Rb2BaMo2O8 (R-3m): theory against experiment

Band gap. Calculations give 8.22 eV with DD-RSH-CAM, 7.37 eV with GW (G₀W₀@r2SCAN), 4.94 eV with r²SCAN, 7.32 eV with G₀W₀@r2SCAN, 6.03 eV with HSE and 4.92 eV with r2SCAN+rVV10. In the lab it is 4.4 eV (optical gap, UV/Vis-NIR absorption edge).